Calculated properties

formula	space group	system	experimental value	theory	remark	result
InAgAu	No. 216	-	-	r2SCAN	-	unit-cell edge length a 6.432 Å; D<sub>calc</sub> 10.47 g/cm^3; average nearest-neighbor distance ⟨d<sub>NN</sub>⟩ 2.785 Å
HgAgNaGeSSe<sub>3</sub>	No. 1	-	-	PET-OMat-S (machine-learned potential)	-	lowest q = 0 optical phonon frequency ν<sub>opt</sub> (minus sign if imaginary) 24.03 1/cm
GaZnScMg	No. 47	-	-	HSE06	-	D(E) averaged from about 0.2 eV below to about 0.2 eV above E<sub>F</sub> 0.281 states/eV per atom; average electron speed at the Fermi level 8.615 10⁵ m/s
AgCdPO<sub>4</sub>	No. 82	-	-	PBEsol	-	electron effective mass m* 0.40 m_0
AuSr<sub>2</sub>Sb	No. 225	-	-	HSE06	-	calculated bandgap 0.89 eV
Pb<sub>2</sub>Au<sub>2</sub>LiNaTe<sub>4</sub>	No. 3	-	-	r2SCAN	without LO-TO splitting	highest-frequency Γ mode without LO–TO splitting 206 1/cm
Sc<sub>2</sub>Si<sub>4</sub>O<sub>11</sub>	No. 2	-	-	HSE06+D3(BJ)	-	calculated E<sub>g</sub>^dir 6.148 eV; Hill-averaged shear modulus G<sub>H</sub> 31.11 GPa; E<sub>Hill</sub> 81.10 GPa; VRH Poisson's ratio 0.303
MoW<sub>3</sub>Se<sub>8</sub>	No. 187	-1.2% biaxial strain in the (0001) plane	-	TASK	-	calculated bandgap 1.34 eV
TaCaO<sub>3</sub>	No. 127	-	-	r²SCAN+D3(BJ)-ATM	-	formation energy -3.10 eV per atom
AlGaInYSb<sub>4</sub>	No. 6	-	-	LDA	-	average volume per atom 32.1 Å^3/atom
cristobalite-type boron phosphate	No. 82	at 12 GPa	BPO4 (I-4) at ambient pressure: volume = 10.38 Å³/atom (diffraction)	LDA	-	average volume per atom 8.7 Å^3/atom
InCd<sub>2</sub>KSe<sub>4</sub>	No. 121	+1% biaxial strain in the (001) plane	-	MACE-MPA-0 (machine-learned potential)	doubtful: it relaxed to a cell whose proportions differ from the given one's by over 8%; without LO-TO splitting	highest-frequency Γ mode without LO–TO splitting 196 1/cm
PbAg<sub>3</sub>Ba	No. 107	-	-	WC	-	average volume per atom 26.3 Å^3/atom
NiScLiSi	No. 216	-	-	PBEsol	without LO-TO splitting	highest-frequency Γ mode without LO–TO splitting 465 1/cm
Cd<sub>3</sub>ZnSTe<sub>3</sub>	No. 8	-	-	r2SCAN	-	average distance from Zn to its 4 nearest neighbors 2.583 Å; average distance from Cd to its 4 nearest neighbors 2.766 Å
TiHf<sub>3</sub>Zr<sub>4</sub>Ge<sub>4</sub>	No. 121	-	-	r2SCAN	-	formation energy -0.71 eV per atom